Simulation summary

compound  space group  case  theory  calculated band gap E_g [eV]  observed
SnHfZn2O6  R3, #146  -  HSE06+D3(BJ)  4.25  -
cubic GaN  -  -  r2SCAN+rVV10  2.13  band gap = 3.3 eV (zincblende, 0 K, direct)
H2CdO2  -  sheet  DFT (r2SCAN)  2.89  -
BaPbZr2O6  Amm2  +2.4% biaxial strain in the (001) plane  DFT-PBE  3.25  -
Sc3InN4  C2/m  C2/m order with 46% unlike pairs  RPBE  0.80  -
NbTaSe5  P2/m, #10  -  hybrid DFT (HSE06)  0.00  -
LuYLa2O6  P3m1, #156  -3% biaxial strain in (0001), no Poisson relaxation  B3LYP  5.40  -
HgS  P63mc, #186  initially P63mc, polymorph 2  DFT-PBEsol  0.00  HgS (α (trigonal)): band gap = 2.0 eV
ordered Ge0.75Si0.25O2  Cmmm, #65  biaxially strained by +0.5% in the (001) plane  TASK  3.88  -
Zr2Sr2P3Cl3  Amm2, #38  -  DFT-PBE  0.00  -
SnCaSe2Te  -  2D form  LDA (VWN)  0.00  -
ordered In0.375Ga0.625N  Pm, #6  biaxially strained by +0.5% in the (001) plane  HSE06@PBE  1.87  -
CsSrBr3  P1  -  HSE06@PBE  5.27  -
ordered Sn0.25Ge0.5Si0.25O2  C2/m, #12  biaxially strained by -0.5% in the (001) plane  MS2  2.27  -
InTe  P-6m2, #187  -  GW (G0W0 from PBE)  0.70  InTe (I4/mcm): band gap = 0.22 eV (polycrystal, optical absorption)
MoTaC2  P-6m2, #187  using the TaNbC2 cell parameters  DFT-PBEsol  0.00  -
MoSSe  P-6m2, #187  biaxially strained by -2% in the (0001) plane  GW (G0W0 from PBE)  1.21  MoSSe (P3m1): optical gap = 1.78 eV (film, 1 layer, 0 K, photoluminescence of the neutral exciton)
Pb2SbTaO6  Pmm2, #25  -  HSE06@PBE  1.39  -
AuInP2  P-4m2, #115  -  revTPSS  0.00  -
MgZn4S5  R3m  -  PBE0  4.03  -
ordered CaMg0.5Cd0.5NI  Cmm2, #35  -  HSE06@PBE  1.67  -
WMo2TiTe8  Pmm2, #25  biaxially strained by +1.5% in the (010) plane  r2SCAN+rVV10  0.00  -
Si3Sb4  P31c, #159  -  HSEsol  0.00  -
AlBN2  P-6m2, #187  -  DFT (LDA)  3.00  -